DFT results

r2SCAN run on Zr2WTi2C5 [R3m, No. 160], +2% [0001] uniaxial strain, lateral dimensions fixed finished: average nearest-neighbor distance = 2.241 Å, shortest W nearest-neighbour distance = 2.208 Å, longest W bond length in the first coordination shell = 2.213 Å
HSE06 run on K2Au2TiSe4 [C222, No. 21], cell parameters taken from K2Ag2TiSe4 finished: calculated bandgap energy = 1.52 eV
PBEsol run on ordered Cd0.75Mg0.25S [R-3m, No. 166] finished: volume = 19.2 Å3/atom
HSE06 run on Sr2SnO4 [Fddd, No. 70] finished: calculated bandgap energy = 4.09 eV; vs measured: Sr2SnO4 (Cmce): optical gap 4.6 eV (roughly, at an unstated temperature, by optical absorption)
MACE-MPA-0+D3(BJ) (machine-learned potential) run on ordered LiMg0.5Cd0.5As [P-4m2, No. 115] finished: volume = 19.6 Å3/atom
PBEsol run on BaFe2N4O14 [C2/c] finished: average of the 4 shortest interatomic distances from the N site = 1.664 Å
PBEsol run on ordered Mg0.5Hg0.5S0.25Se0.75 [R3m, No. 160], ε_[1-100] = +1.5%, uniaxial finished: E(ε) − E(0) = 0.758 meV atom⁻¹, uniaxial normal stress (compression negative) = 0.625 GPa
PET-OMat-S (machine-learned potential) run on CrAu5 [Cmmm], -2.4% uniaxial strain along [010] finished: volume = 17.4 Å3/atom